Formula & Symmetry & System & lab value & Theory & Remark & Result \\
\hline
cubic ScWV₄ & F-43m & - & - & r2SCAN meta-GGA & - & formation enthalpy 0.14 eV/atom \\
scheelite LuVO₄ & - & under an applied pressure of 10 GPa & LuVO4 (I41/a) at ambient pressure: highest zone-centre phonon = 830 cm⁻¹ (Raman) & r2SCAN meta-GGA & without LO-TO splitting & highest optical phonon frequency at Γ 873 cm⁻¹ \\
rhombohedral Ge₃C & R3m & - & - & DFT (PBEsol) & - & formation enthalpy 0.55 eV/atom \\
tetragonal Li₃UO₄ & I4/mmm & +2% uniaxial deformation along [100] & - & DFT (PBEsol) & - & volume per atom 10.4 Å^3/atom \\